zincblende aluminum nitride(1 1 0), 7.8 Å slab
functional: HSE03
electron affinity (EA): 2.94 eV
measured: AlN (phase not stated): electron affinity = 1.9 eV (clean surface, approximate)

PtAsCu6 (Fm-3m), Cd substituting for Pt, 1 in 4
functional: DFT-r2SCAN
remark: doubtful
substitution energy: 1.36 eV

Cs2SnBrCl5 (I4mm), (100) surface, 14.8 Å film
functional: DFT-r2SCAN
remark: doubtful: it includes the strain energy of another functional's geometry
surface formation energy: 0.12 J/m2

alpha-quartz silica (P3121)
functional: Vashishta (force field)
atomic volume: 12.6 Å^3/atom
measured: volume = 12.55 Å³/atom (diffraction)

BaCa3Ti4O12 (Im-3m)
functional: DFT-PBE
calculated electronic band gap: 1.85 eV

GeSn2N4 (P21/m)
functional: DFT-r2SCAN
mean Ge–neighbor distance (4 nearest neighbors): 1.871 Å

Pd (Fm-3m), (001) surface, 3.9 Å film
functional: DFT-PBEsol
surface formation energy: 1.90 J/m2
measured: Pd (fcc, Fm-3m): mean surface energy = 2.1 J/m²

TaWS3Te (P3m1)
functional: r2SCAN+rVV10
unit cell dimension a: 3.341 Å
unit-cell parameter c: 12.71 Å

RuRh5 (C2/m), (100) surface, 22.7 Å film
functional: DFT-PBEsol
density of states N(E) averaged over approximately EF ± 0.2 eV: 1.173 states/eV per atom

BiSb3Te6, free-standing 2D crystal
functional: DFT-PBEsol
E_f: -0.11 eV/atom

copper indium oxide (P3m1)
functional: DFT-PBE
atomic volume: 14.4 Å^3/atom
measured: CuInO2 (R-3m): volume = 13.60 Å³/atom (diffraction)

vacancy-ordered double perovskite rubidium hexachlorostannate
functional: DFT-PBEsol
static dielectric constant ε0: 7.7